At the hybrid DFT (HSE06) level, Al4InCo5(1 0 1) [P4/mmm] (5.6 Å thick film) shows a N(E) within ~0.2 eV of E_F of 0.253 states/eV per atom, a spin polarization P close to the Fermi level of -19.78 % and a largest local magnetic moment (spin contribution) of 1.867 μB. At the HSE03 level, calcium incorporated on the magnesium sublattice (site 2 of 2) in clinopyroxene magnesium metagermanate [C2/c] (1-in-8 replacement) shows a calculated largest E_g near the Fermi energy of 4.360 eV and a calculated gap between the highest occupied and lowest unoccupied levels of 4.360 eV. When undoped MgGeO3 (Pbca) is measured, the optical gap is 5.68 eV (polycrystal, 295 K, diffuse reflectance). According to hybrid DFT (HSE06), bismuth incorporated on the silicon sublattice (6-fold site) in Pt2Si3 [P63/mmc] (x_Bi = 16.7%) has a N(E) within ~0.4 eV of E_F of 0.309 states/eV per atom. At the HSE06+D3(BJ) level, a neutral Se vacancy (site 5 of 6) in ZrSn4S4Se6 [P3m1] (45-atom cell) (remark: doubtful: the k-mesh, or the interpolation on it, may be too coarse) shows a total spin magnetic moment of the cell of 0.500 μB and a largest local magnetic moment (spin contribution) of 0.114 μB. At the HSE06+D3(BJ) level, a neutral titanium-on-tellurium antisite in TiTe (titanium monotelluride) [P4/nmm] (32-site supercell, μ_Ti at the Ti-rich limit) (remark: doubtful: it includes the strain energy of another functional's geometry) shows an E_f of 1.63 eV. According to HISS, AlNi5(10-10) [P-62m] (14.9 Å thick film) has a N(E) within ~0.2 eV of E_F of 0.215 states/eV per atom, a spin polarization P close to the Fermi level of 5.11 % and a largest local magnetic moment (spin contribution) of 0.951 μB. According to hybrid DFT (HSE06), the (110) surface of YMnAu4 [P4/mmm] (7.5 Å film) has a N(E) within ~0.2 eV of E_F of 0.405 states/eV per atom and a largest local magnetic moment (spin contribution) of 4.619 μB. At the MACE-MPA-0 (machine-learned potential) level, NaBTiO4(1 0 0) [I-4] (7.4 Å thick film) shows an E_surf of 1.65 J/m2. According to PBEsol+U, cadmium incorporated on the chromium sublattice (site 1 of 4) in Cr3KS5 [C2/m] (1-in-12 replacement) (remark: not the ground state; doubtful: the moment doesn't fit the electron count, so bands are partly filled on this k-mesh) has a total spin magnetic moment of the cell of 32.52 μB and a largest local magnetic moment (spin contribution) of 3.307 μB. At the PET-OMat-S (machine-learned potential) level, PrCsS2(11-20) [R-3m] (8.4 Å thick film) shows an E_surf of 0.46 J/m2. According to DFT (r2SCAN), CdBe3Te4 [I-42m] has a Hill-averaged shear modulus G_H of 30.92 GPa, a Hill-averaged Young's modulus of 77.93 GPa, an elastic stiffness constant C11 of 84.99 GPa, an elastic stiffness constant C12 of 39.50 GPa, an elastic stiffness constant C13 of 39.29 GPa and an elastic stiffness constant C33 of 81.13 GPa. At the HSEsol level, a neutral selenium vacancy defect in a sheet of InSbSeTe2 (35-atom simulation cell) (remark: doubtful) shows a CBM depth below vacuum of 4.58 eV.